Q: What does DFT (PBE) give for N substituting for O (2-fold site) in tetragonal PbTiO3 (space group P4mm) (1 in 18)?
A: The cell spin magnetic moment is 1 Bohr magnetons.

Task: estimate the PET-OMAD-S (machine-learned potential) result for the (010) facet of GaAl2P2As (space group Imm2, no. 44) (film thickness 5.9 Å).
Answer: surface energy γ 0.92 J/m²

Q: What does rev-vdW-DF2 give for the (001) facet of rock-salt BaO (space group Fm-3m, no. 225) (film thickness 11.2 Å)?
A: The valence band maximum below the vacuum level is 3.32 eV.
As measured, BaO (Fm-3m) has an ionisation energy of 5 eV (photoemission threshold).

Q: What does optB88-vdW give for the (010) surface of Ti3CrN4 (space group C2/m) (4.4 Å film)?
A: The near-Fermi-level density of states (DOS, window half-width ≈ 0.2 eV) is 0.568 states/eV per atom, the spin polarization P close to the Fermi level is 9.64 % and the highest spin moment of any atom is 1.624 Bohr magnetons.

Task: estimate the revTPSS result for TiGe2O6 (space group C2/c, no. 15).
Answer: harmonic average of the effective mass of holes over crystal directions 2.322 m_0

Task: estimate the DFT (PBE) result for a substitutional Zn impurity at the Ti site (next to 5 Al and 7 Ti) in TiAl (space group Pmmm, no. 47) (Zn doping level: 16.7%).
Answer: near-Fermi-level density of states (DOS, window half-width ≈ 0.4 eV) 0.825 states/eV per atom

Task: estimate the DFT (PBEsol) result for the (010) facet of Li2SbNbO6 (space group Amm2, no. 38) (film thickness 6.6 Å).
Answer: CBM depth below vacuum 5.54 eV

Task: estimate the PBEsol+D3(BJ) result for the (110) surface of zinc-blende InP (space group F-43m) (4.2 Å film).
Answer: CBM depth below vacuum 3.68 eV
When the (110) surface of InP (F-43m) is measured, the electron affinity is 4.51 eV ((110) face, photoemission ionisation energy less the band gap).